Computed values

triclinic KCu<sub>2</sub>AsS<sub>3</sub> in #2 | r2SCAN meta-GGA | r2SCAN-calculated ε<sub>inf</sub>: 7.29
trigonal CaZn<sub>2</sub>N<sub>2</sub> in #164, neutral N-site vacancy (VN) | r2SCAN meta-GGA | vacancy-induced change in total magnetic moment: 0.00 μB
tetragonal TaW<sub>4</sub> in #87 | r2SCAN meta-GGA | E<sub>f</sub>: -0.08 eV/atom
cubic Cu<sub>2</sub>MnTe<sub>2</sub> (1 0 0) surface in #216 | r2SCAN meta-GGA | H<sub>2</sub>O adsorption energy (r2SCAN): -0.68 eV | NH<sub>3</sub> adsorption energy (r2SCAN): -1.02 eV | H<sub>2</sub>O adsorption energy minus NH<sub>3</sub> adsorption energy with the r2SCAN meta-GGA functional: 0.334 eV
HfZr2Se6 in P-3m1 | r2SCAN meta-GGA | net spin moment: 0.00 μ_B/atom
rhombohedral LiTbS<sub>2</sub> (10-14) surface in #166, slab: large | the study of adsorption in HSE06+D4 (starting from r2SCAN+rVV10's structures) | HSE06-D4 adsorption energy of CO: -0.47 eV
triclinic ordered GaSe<sub>0.5</sub>S<sub>2.5</sub> (1 -2 1) surface in #1 | r2SCAN+rVV10 | surface energy per unit area: 0.26 J/m2
cubic Al<sub>31</sub>SbN<sub>32</sub> in #215 | r2SCAN meta-GGA | ρ: 3.42 g cm⁻³ | decomposition energy (negative if stable): 95 meV/atom | energy of cohesion: 5.66 eV/atom
CeSbS in P4/nmm | r2SCAN+rVV10 (remark: the magnetic order is undecided) | net spin moment: 0.00 μ_B/atom
tetragonal tungsten bronze Ba<sub>3</sub>Ta<sub>5</sub>O<sub>15</sub> (1 1 0) surface | r2SCAN meta-GGA | surface energy per unit area: 1.18 J/m2
monoclinic Tl<sub>2</sub>Cu<sub>2</sub>Zr<sub>3</sub>S<sub>8</sub> in #12 | HSE06 hybrid DFT | calculated E<sub>g</sub>: 1.65 eV
L12 Pt<sub>3</sub>Sn (2 2 1) surface | r2SCAN+rVV10 | workfunction: 4.93 eV
AlTi7N8 in Fm-3m | GGA-PBEsol | ρ: 5.36 g cm⁻³ | decomposition energy (negative if stable): 61 meV/atom | electronic density of states at the Fermi level N(E<sub>F</sub>): 0.41 per eV per atom
triclinic CaPd<sub>7</sub>Se<sub>16</sub>O<sub>40</sub> in #2 | HSE06+D3 | E<sub>f</sub>: -0.74 eV/atom
monoclinic Ta<sub>3</sub>TeI<sub>6</sub>Br in #8 | HSE06+D3 | calculated E<sub>g</sub>: 1.19 eV
hexagonal Sm<sub>2</sub>RhGe<sub>3</sub> (10-11) surface in #194 | r2SCAN meta-GGA | workfunction: 3.77 eV
rhombohedral ZrNF in #166 | r2SCAN meta-GGA | E<sub>f</sub>: -2.80 eV/atom
orthorhombic HfGaGe (1 5 1) surface in #63 | r2SCAN meta-GGA | workfunction: 3.97 eV
trigonal Ba<sub>24</sub>Hf<sub>5</sub>MoO<sub>36</sub> in #147 | HSE06 hybrid DFT | calculated E<sub>g</sub>: 1.90 eV
orthorhombic CrB (1 3 0) surface | r2SCAN meta-GGA | workfunction: 4.99 eV; vs measured: CrB (Cmcm): work function 3.02 eV (extrapolated to 0 K from linear high-temperature dependence)
hexagonal Ti<sub>2</sub>InC (10-10) surface in #194 | r2SCAN meta-GGA | surface energy per unit area: 1.87 J/m2
NdZnPO in R-3m | r2SCAN meta-GGA | ρ: 5.99 g cm⁻³ | decomposition energy (negative if stable): -94 meV/atom
MgGa2SiN4 in Pmn21 | derived from HSE06, and from the study of self-trapping (r2SCAN, with the carrier's self-interaction removed), with any spin-orbit correction | calculated band gap (including any spin-orbit correction) minus the self-trapped hole level depth: 3.74 eV
orthorhombic Ho<sub>2</sub>TeS<sub>2</sub> (1 0 3) surface in #71 | r2SCAN meta-GGA | surface energy per unit area: 0.54 J/m2
δ-UO<sub>3</sub> | r2SCAN meta-GGA | calculated E<sub>g</sub>: 1.84 eV; vs measured: band gap 2.17 eV (experimental value quoted from Idriss)
beta-VTeO4 in P21/c | r2SCAN+U | volume per atom: 13.6 Å^3/atom; vs measured: volume 13.41 Å³/atom (diffraction)
monoclinic Hf<sub>15</sub>RuGe<sub>16</sub> in #8 | GGA-PBEsol | ρ: 11.58 g cm⁻³ | decomposition energy (negative if stable): 69 meV/atom | electronic density of states at the Fermi level N(E<sub>F</sub>): 0.39 per eV per atom
monoclinic BaPt<sub>2</sub>P<sub>3</sub> (0 0 1) surface in #14 | r2SCAN meta-GGA | valence band maximum below the vacuum level: 3.84 eV
Tl2Hg3Se4 in C2/c | r2SCAN+rVV10 | volume per atom: 27.7 Å^3/atom; vs measured: volume 27.26 Å³/atom (293 K, diffraction)
TiCoPt2 in P4/mmm, neutral Co vacancy | r2SCAN meta-GGA | vacancy-induced change in total magnetic moment: 1.72 μB
rhombohedral Sr<sub>2</sub>Rh<sub>3</sub>Cu in #166 | r2SCAN meta-GGA | E<sub>f</sub>: -0.25 eV/atom
AgSbBr4 in P2/c, neutral Sb vacancy, Sb-rich | r2SCAN+rVV10 | defect formation energy: 3.27 eV